Within PBE0@PBE, h-BN is found to have a calculated minimum direct energy gap of 5.519 eV. Experiment gives BN (hexagonal layered, P63/mmc) a smallest direct gap of 6.36 eV (film, 300 K, photocurrent excitation spectroscopy).
A two-dimensional crystal of MoO2 was studied in PBE0@PBE, where its calculated minimum direct energy gap equals 3.248 eV.
Within optB88-vdW, ordered MoS0.5Se1.5 (P3m1, #156) is found to have a calculated minimum direct energy gap of 0.989 eV.
Within DFT (LDA), ordered Ge0.2Si0.8C (P3m1, #156) (constrained to the SnSi4C5 lattice) is found to have a calculated minimum direct energy gap of 2.990 eV.
Within PW91, rhombohedral GeTe is found to have a calculated minimum direct energy gap of 0.750 eV.
Within HSE06@PBE, Al5InN6 (R32, #155) is found to have a calculated minimum direct energy gap of 3.292 eV.
Within DFT-HSE06, CuAgCl2 (P3m1, #156) is found to have a calculated minimum direct energy gap of 2.046 eV.
Co3InSnS2 (R-3m) was studied in GW (G₀W₀@PBE), where its calculated minimum direct energy gap equals 0.615 eV.
AlY3O6 (Cm, #8) (+2.4% biaxial strain in (001), no Poisson relaxation) was studied in DFT-PBE, where its calculated minimum direct energy gap equals 3.819 eV.
Within HSE06@PBE, SnF2 (Fm-3m, #225) (constrained to the PbF2 lattice) is found to have a calculated minimum direct energy gap of 4.532 eV.
ZrSr2N2F2 (I4/mmm, #139) (at 10 GPa) was studied in DFT-PBE, where its calculated minimum direct energy gap equals 0.856 eV.
Within PBE0, NbNa2NO6 (R32, #155) is found to have a calculated minimum direct energy gap of 4.428 eV.
AlScYN3 (I4mm, #107) (at 12 GPa) was studied in DFT-PBEsol (remark: doubtful: the gap is so narrow that the bands may be crossed or inverted), where its calculated minimum direct energy gap equals 0.234 eV.
Within PW91, α-Ga2O3 is found to have a calculated minimum direct energy gap of 2.586 eV. Experiment gives it a smallest direct gap of 5.3 eV (α (corundum)).
51R-SiC (R3m, #160) was studied in DFT-r2SCAN, where its calculated minimum direct energy gap equals 3.530 eV. Experiment gives SiC (3C, F-43m) a smallest direct gap of 6.0 eV (298 K).
C (Fd-3m, #227) ((111) in-plane biaxial strain of +0.5%) was studied in HSE06@PBE, where its calculated minimum direct energy gap equals 6.852 eV. When unstrained C (diamond, Fd-3m) is measured, the smallest direct gap is 7.3 eV.
Within mBJ, ordered ZnSe0.5Te0.5 (P3m1, #156) is found to have a calculated minimum direct energy gap of 1.733 eV. As measured, ZnSe0.5Te0.5 (alloy, F-43m) has a band gap of 2.12 eV.
Within DFT-PBEsol, a two-dimensional crystal of PbO (uniaxial ΔL/L0 = -1.5% along the in-plane direction orthogonal to a shortest lattice vector) is found to have a calculated minimum direct energy gap of 2.647 eV.
Within GW (G₀W₀@PBE), ordered Mg0.5Zn0.5O (R-3m, #166) (-1% strain applied along the [0001] axis) is found to have a calculated minimum direct energy gap of 5.021 eV. When Mg0.5Zn0.5O (alloy, P63mc) is measured, the band gap is 4.5 eV (film).
A sheet of PtZrTiS6 was studied in DFT-HSE06, where its calculated minimum direct energy gap equals 2.017 eV.
cubic BaF2 (Fm-3m) (+0.8% uniaxial strain along [111]) was studied in PBEsol0, where its calculated minimum direct energy gap equals 9.344 eV. In the lab, unstrained BaF2 (Fm-3m) shows a smallest direct gap of 11.0 eV (far-UV reflectance).
Within PBE0@PBE, a two-dimensional crystal of GeP (+1% equibiaxial in-plane strain) is found to have a calculated minimum direct energy gap of 3.101 eV.
HgCsSbSe3 (Cmc21, #36) was studied in DFT (LDA), where its calculated minimum direct energy gap equals 1.011 eV. In the lab, HgCsSbSe3 (Cmcm) shows a band gap of 1.6 eV (powder, diffuse reflectance).
Within HSE06@PBE, ordered AlP0.5As0.25Sb0.25 (Pmm2, #25) (at 3 GPa) is found to have a calculated minimum direct energy gap of 1.276 eV.